Simulation summary

formula; symmetry; experimental value; theory; Reuss bulk modulus at 300 K from a machine-learning interatomic potential [GPa]
YTaB₄; P6/mmm, #191; -; a learned potential, Reuss's bound at 300 K, on a structure that the potential relaxed and DFT didn't; 225.9
calcite-type aluminum orthoborate; R3̄c, #167; bulk modulus 207.2 GPa (synchrotron powder XRD in a diamond anvil cell at room temperature); a learned potential, Reuss's bound at 300 K, on a structure that the potential relaxed and DFT didn't; 218.2
Ti₅N₂; C2/c, #15; -; a learned potential, Reuss's bound at 300 K, on a structure that the potential relaxed and DFT didn't; 173.8
beta-strontium orthosilicate; P2₁/c, #14; -; a learned potential, Reuss's bound at 300 K, on a structure that the potential relaxed and DFT didn't; 90.4
trinickel boride; Pnma, #62; -; a learned potential, Reuss's bound at 300 K, on a structure that the potential relaxed and DFT didn't; 219.6
Ti₄Ge₃Si; P2₁/m, #11; -; a learned potential, Reuss's bound at 300 K, on a structure that the potential relaxed and DFT didn't; 130.3